crystal  space group  system  observed  theory  remark  result
GaAu4Hf  -  (100) slab, about 7 Å thick ({110} on the underlying tetragonal axes), with Ag for the outermost Au  -  PBEsol  -  mean density of states in a window of roughly ±0.2 eV centred on EF 0.528 states/eV per atom
Pt2Nb  Immm  (110)-oriented surface, 11.4 Å film  -  PBEsol  -  electron work function 4.98 eV
FePt2Ni2  R3m  (11-20) surface, 6.6 Å film  -  r²SCAN+rVV10  -  electron work function 4.69 eV
ScIn2AlN4  R3m  (11-20) surface, 7.9 Å film  -  HSE06  doubtful: the k-mesh, or the interpolation on it, may be too coarse  CBM depth below vacuum 4.32 eV
hexagonal gallium(III) phosphide  -  Co dopant on a Ga site, 1 in 18  GaP (wurtzite, P63mc): band gap 2.13 eV (nanostructure, 4 K)  HSE06  doubtful  computed width of the largest electronic gap close to EF 1.354 eV
GeC2Sn3Si2  P1  -  -  HSE06  doubtful: it includes the strain energy of another functional's geometry  enthalpy of mixing ΔH_mix from the Cm end members Ge3Sn3Si2 and C3Sn3Si2 32.55 meV atom⁻¹
Ba2CoAgN  P4/mmm  Cl substituting for N, 1 in 6  -  HSE06  -  mean density of states in a window of roughly ±0.4 eV centred on EF 0.393 states/eV per atom
Mg9InGa2  P4/mmm  -  -  r2SCAN  -  lattice constant a 4.381 Å; cell length c 13.01 Å
Zr4BN3  Pm-3m  neutral N vacancy, 32-atom cell  -  vdW-DF3-opt2  -  mean density of states in a window of roughly ±0.4 eV centred on EF 0.306 states/eV per atom
RhCuSe4  P2/m  Mn substituting for Cu, 1 in 4  -  WC  -  mean density of states in a window of roughly ±0.4 eV centred on EF 0.331 states/eV per atom; spin polarization ratio near the Fermi energy 1.17 %; total spin moment per cell 2.981 μB; largest on-site spin moment 3.374 μB
Ni2Ir5Fe2  C2/m  (001)-oriented surface, 11.1 Å film  -  PBEsol  not the ground state  computed band gap 0.00 eV
BeCN2  I-42d  (110)-oriented surface, 13.6 Å film  -  LDA  doubtful: it includes the strain energy of another functional's geometry  surface energy per unit area 0.59 J/m^2
In2Pd7Ba3  C2/m  Pb dopant on an In site, 1 in 6  -  PBEsol  -  mean density of states in a window of roughly ±0.4 eV centred on EF 0.433 states/eV per atom
BiY2SbO8  Cmmm  -  -  PBEsol  -  lattice constant a 6.900 Å; b 7.214 Å; cell length c 6.650 Å
ZnSr2O2I2  C2/m  S dopant on an I site, 1 in 12  -  r2SCAN  -  total spin moment per cell 1 μB; largest on-site spin moment 0.516 μB
VNbTa3  C2/m  (010)-oriented surface, 9.1 Å film  -  r2SCAN  -  surface energy per unit area 2.46 J/m^2
RuRhNi2  I-4m2  -  -  PBEsol  -  mean density of states in a window of roughly ±0.2 eV centred on EF 1.065 states/eV per atom; average band velocity magnitude at EF 3.399 10⁵ m/s; modulus of rigidity (Hill average) 140.7 GPa; polycrystalline Young's modulus (Hill) 361.6 GPa; second-order elastic constant C11 388.4 GPa; second-order elastic constant C12 238.8 GPa
MnFe2Pt8  C2/m  (100) surface, 13.3 Å film  -  r2SCAN  -  surface energy per unit area 2.10 J/m^2
Ir2CaO6  P-31m  (10-11)-oriented surface, 13.2 Å film  -  r²SCAN+D3(BJ)-ATM  doubtful  largest on-site spin moment 0.883 μB
CaGe2As2  R-3m  two-dimensional structure, 1 layer  -  HSE06  -  CBM depth below vacuum 3.48 eV
Cd3Zn5S2Se4Te2  Cm  -  -  Stillinger-Weber (force field)  -  transverse acoustic velocity vT in polycrystalline form 2.464 km s⁻¹; Debye temperature ΘD from the average sound velocity 279.1 K
Al8InSr5  R-3m  -  -  EV93  -  mean density of states in a window of roughly ±0.4 eV centred on EF 0.449 states/eV per atom
Ir2Ca3B  C2/c  -  -  HSE06  -  mean density of states in a window of roughly ±0.4 eV centred on EF 0.371 states/eV per atom
AgMgCl3  P-31m  (10-10)-oriented surface, 5.7 Å film  -  N12  -  ionisation energy 7.23 eV
Ca4TeSF4  Cmmm  -  -  optB88-vdW  doubtful: it includes the strain energy of another functional's geometry  ΔHf -3.26 eV per atom
Pd3Sc3Mg2  P63/mcm  Zr dopant on a Sc site, 1 in 12  -  PBEsol  -  substitutional energy 0.31 eV
MgPd4Zn3  P4/mmm  -  -  r2SCAN  -  lattice constant a 4.118 Å; cell length c 6.741 Å
CoHfAs  Pnma  -  -  r2SCAN  -  lattice constant a 6.431 Å; b 3.797 Å; cell length c 7.194 Å
Ca3SiO  Imma  H dopant on an O site, 1 in 6  -  PBEsol  -  substitutional energy 6.03 eV
ZnRu4Hf5  P4/mmm  (110)-oriented surface, 9.1 Å film  -  MACE-MPA-0 (machine-learned potential)  -  surface energy per unit area 1.85 J/m^2
La2Ir4GeAs3  P-4m2  neutral As interstitial, 30-atom cell  -  r2SCAN  -  mean density of states in a window of roughly ±0.4 eV centred on EF 0.481 states/eV per atom
GeSi5  P-6m2  neutral Si vacancy (site 4 of 5), 48-atom cell  -  HSE06  doubtful: the cell, or its vacuum, may be too small for this result  computed width of the largest electronic gap close to EF 0.808 eV; computed electronic gap between occupied and empty levels 0.808 eV